DFT results

crystal, symmetry, system, method, remark, result, observed
C₉H₄BrN₃S₂, P2₁/c, -, r2SCAN+rVV10, -, directional harmonic mean hole mass ⟨1/mh*⟩⁻¹ 4.127 m₀, -
Pt₃CoSr₂Si₄, P4̄m2, -, DFT (PBEsol), -, c13 100.5 GPa; c33 178.5 GPa; c44 68.50 GPa; maximum spin magnetic moment on a single atom 0.772 μ_B; νH 0.313; polycrystalline longitudinal sound velocity 4.693 km s⁻¹, -
Fe₃YBa₂O₈, P4/mmm, (100) in-plane biaxial strain of -1.5%, DFT (r2SCAN), -, V/N 13 Å3/atom, -
UIrAl, P-62m, -, N12, -, enthalpy of formation -0.7 eV per atom, -
ZrTi3Te8, R-3m, -, DFT (LDA), doubtful: it includes the strain energy of another functional's geometry, enthalpy of formation -0.7 eV per atom, -
Pt₂Zr₂Se₅Te₃, Pm, -, r2SCAN+rVV10, doubtful: it includes the strain energy of another functional's geometry, enthalpy of formation -0.8 eV per atom, -
Ru₄Ti₃Mg, R3̄m, same cell size and shape as MgTi₃Fe₄, DFT (PBEsol), -, bulk modulus 341 GPa, -
CsNa2P, Fm-3m, -, MACE-MPA-0 (machine-learned potential), without LO-TO splitting, top zone-centre optical mode 131 1/cm, -
zirconium triselenide, Cmcm, (010) in-plane biaxial strain of -2%, rev-vdW-DF2, -, V/N 23 Å3/atom, unstrained ZrSe3 (P21/m): volume 23.89 Å³/atom (diffraction)
Pd₃IrY₂, R3̄m, 4 GPa, PET-MAD-S 1.6 (machine-learned potential), -, V/N 18 Å3/atom, -
Cd₂RaP₂, P3̄m1, -, PET-MAD-S 1.6 (machine-learned potential), without LO-TO splitting, top zone-centre optical mode 287 1/cm, -
GaBiAs₂, R3m, -, rev-vdW-DF2, -, N(E) within ~0.2 eV of EF 0.289 states/eV per atom; average Fermi velocity 4.972 10⁵ m/s, -
LaCo2Ga2, P4/nmm, -, DFT (PBEsol), -, frequency of the lowest Γ-point optical mode (negative values denote imaginary frequencies) 60.94 1/cm, -
Ti2MoCu, Fm-3m, -, EAM (force field), -, bulk modulus 125 GPa, -
vanadium(III) bromide, C2/m, moments aligned ferromagnetically, DFT (LDA), -, net magnetization 0.5 μB per atom, -
RuTa₃, P4/mmm, (001) in-plane biaxial strain of +1.5%, MACE-MPA-0 (machine-learned potential), -, E(ε) − E(0) 10.39 meV per atom; mean in-plane stress (negative in compression) 6.420 GPa, -
NiSc₅Mg₄, P4/mmm, "uniaxially strained by +2% along [001], zero transverse strain", DFT (PBEsol), -, N(E) within ~0.2 eV of EF 1.036 states/eV per atom; E(ε) − E(0) 1.616 meV per atom; tension-positive uniaxial stress 1.319 GPa, -
MnGeO2, Cmc21, -, hybrid DFT (HSE06), -, computed direct band gap 2.880 eV; maximum spin magnetic moment on a single atom 4.473 μ_B, -
USc₆O₁₂, R3̄, -, PBEsol+U, -, V/N 12 Å3/atom, -
Sn₂Cd₂MgSe₅, R3m, "R3m-ordered, unlike-pair fraction 20%", DFT (r2SCAN), -, V/N 24 Å3/atom, -
Ruddlesden-Popper ZrBa₂O₄, I4/mmm, under uniaxial strain of +2% in the [001] direction, hybrid DFT (HSE06), -, onset energy of strong light absorption (abs. coeff. 10/μm) 5.701 eV; 589 nm reflectivity 10.64 %; n(589 nm) 1.968; Im(ñ) at 589 nm 0.000; n(193 nm) 2.663; Im(ñ) at 193 nm 0.587, -
magnesium metasilicate post-perovskite, -, -, SevenNet-l3i5 (machine-learned potential), -, enthalpy of formation -2.6 eV per atom, "MgSiO3 (enstatite, Pbca): formation enthalpy -3.2129 eV/atom (298 K)"
TeAsI, C2/m, -, vdW-DF, -, V/N 37 Å3/atom, -
InCuPtSc, F4̄3m, -, AM05, -, N(E) within ~0.2 eV of EF 0.527 states/eV per atom; average Fermi velocity 5.574 10⁵ m/s, -